Computed values

compound & symmetry & system & functional & remark & result & expt. \\
\hline
full-Heusler Co$_{2}$GaZr & Fm$\bar{3}$m & (110) slab, 8.5 Å film & PBEsol & - & magnetic moment 0.00 μB per atom & - \\
InGa4P3As2 & R3m & (11-20) surface, 4.0 Å film & PBEsol & - & ionization energy 5.41 eV & - \\
yttria & R$\bar{3}$c & (0001) slab, 10.1 Å film & HSE06 & - & electron affinity 1.13 eV & Y2O3 (Ia-3): electron affinity 1.84 eV \\
HfNbCN & P-6m2 & neutral N vacancy, 32-atom cell & r2SCAN & - & density of states within about 0.4 eV of the Fermi level 0.241 states/eV per atom & - \\
As$_{3}$Ga$_{2}$In$_{3}$P$_{2}$ & R3m & (11$\bar{2}$0) slab, 6.2 Å film & LDA & - & ionization energy 5.22 eV & - \\
ordered Hf$_{0.6}$Ti$_{0.4}$N & R$\bar{3}$m & - & PBEsol & - & density of states within about 0.4 eV of the Fermi level 0.374 states/eV per atom & - \\
Pt-Cu compound PtCu & P3m1 & Co atom occupying a Cu lattice site (site 2 of 3), 8.33% Co & LDA & - & lattice constant a 2.678 Å; lattice constant c 12.68 Å; mean distance from the doped site to its 12 nearest neighbours 2.597 Å; change in volume per atom -0.193 % & - \\
zirconium diselenide & P2$_{1}$/c & Ta atom occupying a Zr lattice site, 12.5% Ta & TPSS & doubtful: the moment doesn't fit the electron count, so bands are partly filled on this k-mesh & net spin moment of the cell 0.764 μB; largest spin moment on one atom 0.416 μB & - \\
S$_{3}$SeSnTi & P3m1 & neutral antisite Ti on the Sn sublattice, under +1.6% of biaxial strain in the (0001) plane, 24-atom cell & PBE+D3(BJ) & - & calculated gap between filled and empty levels 0.000 eV & - \\
AlB$_{3}$N$_{2}$P$_{2}$ & Cm & 2D sheet, 1 layer & PBE+D3(BJ) & - & ionization energy 5.32 eV & - \\
ordered Ba$_{0.5}$Ca$_{0.5}$ & Pm$\bar{3}$m & (110) slab, 16.4 Å film & WC & - & density of states within about 0.2 eV of the Fermi level 1.345 states/eV per atom & - \\
MoSeTe & P$\bar{6}$m2 & Bi atom occupying a Se lattice site, 1 in 8 & PBE & doubtful: it includes the strain energy of another functional's geometry & substitution energy 1.93 eV & - \\
indium monosulfide & P6$_{3}$/mmc & Si atom occupying an In lattice site, 1 in 16 & SevenNet-l3i5+D3(BJ) (machine-learned potential) & - & substitution energy 0.42 eV & - \\
In$_{2}$GaAs$_{3}$ (indium gallium arsenide) & P3m1 & P atom occupying an As lattice site (site 2 of 6), 1 in 18 & PBE & doubtful: it includes the strain energy of another functional's geometry & substitution energy -0.11 eV & - \\
tantalum & - & (110) slab, about 14 Å thick, with W for the outermost Ta & PBE & - & density of states within about 0.2 eV of the Fermi level 1.144 states/eV per atom & - \\
Al$_{2}$AsInSb$_{2}$ & P3m1 & neutral vacancy on the Al sublattice (next to 1 As and 3 Sb), 24-atom cell & PBEsol & - & mean outward shift of the defect site's first shell of neighbours -0.309 Å; largest shift of a host atom 0.449 Å & - \\
ZrSnSe$_{4}$ (zirconium tin selenide) & P2/m & In atom occupying a Sn lattice site, under -3% of biaxial strain in the (100) plane ({0001} on the underlying hexagonal axes), 1 in 4 & PET-OMat-S (machine-learned potential) & doubtful: it includes the strain energy of another functional's geometry & substitution energy 0.13 eV & - \\
rock-salt sodium fluoride & - & - & PBEsol & - & formation energy -2.70 eV per atom & formation enthalpy -136 kcal/mol, or -2.949 eV/atom (rock-salt) \\
Co$_{3}$Ge$_{2}$ (cobalt germanide) & P$\bar{6}$m2 & (11$\bar{2}$0) slab, 7.9 Å film & r2SCAN & - & density of states within about 0.2 eV of the Fermi level 0.721 states/eV per atom; spin polarisation near the Fermi level -33.79 %; largest spin moment on one atom 1.710 μB & - \\
hexagonal-diamond germanium & - & substitutional Si, 1 in 36 & PBEsol & - & lattice constant a 4.001 Å; lattice constant c 6.601 Å; mean distance from the doped site to its 4 nearest neighbours 2.420 Å; change in volume per atom -0.386 % & - \\
Ga6SeS5 & - & sheet & LDA & doubtful & ionization energy 6.39 eV & - \\
As$_{2}$GaIn$_{3}$PSb & Pm & - & r2SCAN & - & highest zone-centre vibration of the computed cell 312.2 cm⁻¹; energy of mixing from In3GaPAs3 and In3GaPSb3 in the Pmm2 structure 16.16 meV/atom & - \\
Al-Cu compound AlCu & R$\bar{3}$m & - & PBE & - & lattice constant a 2.787 Å; lattice constant c 12.34 Å & - \\
C$_{2}$SiW & Pmn2$_{1}$ & (010) slab, 19.9 Å film & PBEsol & doubtful: the cells may differ in a second way, such as a distortion that only some of them made, so their differences needn't come from the stated change & density of states within about 0.2 eV of the Fermi level 0.654 states/eV per atom & - \\
Cd$_{5}$S$_{2}$Te$_{8}$Zn$_{5}$ & P1 & Mg atom occupying a Zn lattice site (site 1 of 5), 1 in 10 & PBEsol & - & lattice constant a 4.349 Å; lattice constant b 7.563 Å; lattice constant c 17.98 Å; mean distance from the doped site to its 4 nearest neighbours 2.762 Å; change in volume per atom 0.918 % & - \\
Hf$_{2}$S$_{4}$Se$_{2}$Zr & C2/m & - & PET-OMAD-S+D3(BJ) (machine-learned potential) & - & bulk modulus 46 GPa & - \\
Au & Fm-3m & (001) surface, 10.2 Å film & PBE & - & calculated band gap 0.00 eV & bulk Au (Fm-3m): band gap 0 eV (a metal, no gap) \\
Pb2ZrTiO6 & P4mm & N substituting for O (next to 1 Zr), 1 in 24 & PBE & doubtful: the moment doesn't fit the electron count, so bands are partly filled on this k-mesh & net spin moment of the cell 0.704 μB; largest spin moment on one atom 0.357 μB & - \\
Mg$_{2}$ZnO$_{3}$ (magnesium zinc oxide) & Immm & (001) slab, 9.1 Å film & SevenNet-0+D3(BJ) (machine-learned potential) & - & surface energy 2.51 J/m² & - \\
β-gallium selenide & - & 2D sheet, 1 layer & PET-OMAD-S (machine-learned potential) & doubtful: it includes the strain energy of another functional's geometry & formation energy -0.55 eV per atom & - \\
cubic BTO & Pm$\bar{3}$m & - & PBEsol & - & formation energy -3.26 eV per atom & BaTiO3 (P4mm): formation enthalpy -1660 kJ/mol (298 K, Barin's thermochemical tables) \\
silicon carbide & Cm & (010) slab, 8.4 Å film & Tersoff (force field) & - & surface energy 0.89 J/m² & SiC (hexagonal, P63mc): mean surface energy 3 J/m² \\